Q: What does MACE-MPA-0 (machine-learned potential) give for Pt3Se6S2 [P1] (remark: doubtful: the cell and its end members may not have kept one structure)?
A: The enthalpy of mixing ΔH_mix from the R-3 end members Pt3Se8 and Pt3S8 is 18.46 meV per atom.

Task: estimate the r²SCAN+D3(BJ)-ATM result for La4Sc2O9 [P-3m1, trigonal] (in the La4Y2O9 lattice).
Answer: calculated energy band gap 3.36 eV

Task: estimate the r2SCAN result for ordered Ca0.5Sr1.5Zn [P4mm, tetragonal] (in the BaSr3Zn2 lattice).
Answer: mean nearest-neighbour (NN) spacing 3.377 Å and mean bond length between the Ca site and its 9 nearest neighbours 3.646 Å

Task: estimate the vdW-DF-cx result for Hf6ZrTiPd4 [I4mm] (remark: doubtful: it includes the strain energy of another functional's geometry).
Answer: enthalpy of mixing ΔH_mix from the P4mm end members Hf3TiPd2 and Hf3ZrPd2 6.409 meV per atom

Q: What does WC+SOC give for TiNbAl2 [Fm-3m, cubic] (in the TiNbRu2 lattice) (remark: doubtful)?
A: The average DOS within approximately ±0.2 eV of the Fermi level is 0.878 states/eV per atom.

Q: What does BEEF-vdW give for Cu2Pb3GeAs6 [P1, triclinic]?
A: The average DOS within approximately ±0.4 eV of the Fermi level is 0.243 states/eV per atom.

Task: estimate the HSEsol result for Cd6TeS5 [P1].
Answer: calculated energy band gap 0.91 eV

Task: estimate the AM05 result for ordered Al0.5Ga0.5PO4 [C2, monoclinic].
Answer: average high-frequency dielectric constant 2.370 and direction-averaged n(0) 1.540

Q: What does PET-OMAD-S (machine-learned potential) give for La3GeTe2 [P-3m1, trigonal]?
A: The ΔE_f is -1.25 eV per atom.

Task: estimate the WC result for AgIr7 [P4/mmm] (-1.5% biaxial strain in the (110) plane, other dimensions held).
Answer: average DOS within approximately ±0.2 eV of the Fermi level 0.837 states/eV per atom

Q: What does LDA give for MgZn5S3Se3 [P3m1, trigonal]?
A: The ΔE_f is -0.88 eV per atom.

Q: What does vdW-DF-cx give for AgZn2GaO4 [I-42m]?
A: The calculated energy band gap is 0.00 eV.

Task: estimate the PBEsol result for TaRu2 [Cmmm, orthorhombic].
Answer: average DOS within approximately ±0.2 eV of the Fermi level 0.961 states/eV per atom, Voigt–Reuss–Hill shear modulus 109.3 GPa, Young's modulus E in the Hill approximation 291.1 GPa, Poisson's ratio from the Hill-averaged bulk and shear moduli 0.331, isotropic aggregate V_P 5.489 km s⁻¹ and v_t (polycrystal) 2.756 km s⁻¹

Task: estimate the r2SCAN result for CaAuZn2Si [I4mm, tetragonal] (uniaxial strain ε = -3.6% along [100]).
Answer: lowest q = 0 optical phonon frequency ν_opt (minus sign if imaginary) 90.98 cm-1

Q: What does HSE06 give for Mg3CuGa2Al3 [P-62m, hexagonal]?
A: The V/N is 17.7 Å³ per atom.

Task: estimate the PET-OMAD-S (machine-learned potential) result for MgTiCu4 [Cmmm, orthorhombic] (in the MgTiAu4 lattice) (remark: without LO-TO splitting).
Answer: highest phonon wavenumber at q = 0 (without LO–TO splitting) 209 cm-1

Task: estimate the HSE06 result for AlGa3N4 [Pm-3m].
Answer: calculated energy band gap 2.23 eV
As measured, AlGa3N4 (alloy, P63mc) has a band gap of 3.95 eV (film, 106 nm, 300 K, spectroscopic ellipsometry).

Task: estimate the r²SCAN+SOC result for Nb2WRuC4 [P3m1].
Answer: ΔE_f -0.05 eV per atom

Task: estimate the r2SCAN result for Pb2GeSSe2 [I4mm, tetragonal].
Answer: V/N 27.5 Å³ per atom

Task: estimate the PBEsol result for FeSi-type OsSi [P213].
Answer: V/N 13.3 Å³ per atom
As measured, OsSi (P213) has a volume of 13.22 Å³/atom (diffraction).

Q: What does PBEsol give for ScPd2InGa2 [P-3m1, trigonal]?
A: The average DOS within approximately ±0.2 eV of the Fermi level is 0.497 states/eV per atom, the Voigt–Reuss–Hill shear modulus is 31.24 GPa, the Young's modulus E in the Hill approximation is 85.57 GPa, the elastic modulus C11 is 192.1 GPa, the elastic modulus C12 is 110.5 GPa and the elastic modulus C13 is 70.01 GPa.

Q: What does r2SCAN give for WC-type vanadium mononitride?
A: The V/N is 8.5 Å³ per atom.
Experiment gives VN (Fm-3m) a volume of 8.77 Å³/atom (diffraction).

Q: What does r2SCAN give for CsScO2 [R-3m, rhombohedral]?
A: The mass density is 5.350 g/cc, the mean nearest-neighbour (NN) spacing is 2.401 Å, the lattice parameter a is 3.344 Å, the unit-cell edge length c is 20.18 Å and the mean bond length between the Sc site and its 6 nearest neighbours is 2.198 Å.

Task: estimate the r²SCAN+SOC result for MgTi2C [R3m, rhombohedral].
Answer: calculated energy band gap 0.00 eV

Task: estimate the PET-OMAD-S (machine-learned potential) result for tellurium [P3_121, trigonal] (remark: without LO-TO splitting).
Answer: highest phonon wavenumber at q = 0 (without LO–TO splitting) 132 cm-1
In experiments on Te (P3121), the highest zone-centre phonon is 142 cm⁻¹ (Raman).

Task: estimate the GFN1-xTB (tight binding) result for B2NP [R3m, rhombohedral].
Answer: calculated energy band gap 1.00 eV

Q: What does revTPSS give for wurtzite AlN [P63mc] (-0.75% biaxial strain in the (11-20) plane)?
A: The strain energy per atom is 1.501 meV per atom and the mean in-plane stress (negative in compression) is -2.973 GPa.

Q: What does MACE-MPA-0 (machine-learned potential) give for ScZnGaAl [Pmmm, orthorhombic]?
A: The bulk modulus K is 87 GPa.

Q: What does r2SCAN give for PbTi2SnO6 [R3m, rhombohedral]?
A: The hole conductivity effective mass (directional harmonic mean) is 0.697 m_0.

Task: estimate the HSE06 result for cadmium sulphate [I-4, tetragonal].
Answer: calculated lowest direct bandgap 5.986 eV

Task: estimate the PBEsol result for thorium nitride bromide [P4/nmm, tetragonal] ((001)-plane biaxial strain: -1.5%, cell clamped out of plane) (remark: doubtful: it relaxed to a cell whose proportions differ from the given one's by over 8%).
Answer: strain energy per atom 7.369 meV per atom and mean in-plane stress (negative in compression) -3.853 GPa

Task: estimate the r2SCAN result for Ti4NiCu [P4/mmm, tetragonal].
Answer: V/N 14.8 Å³ per atom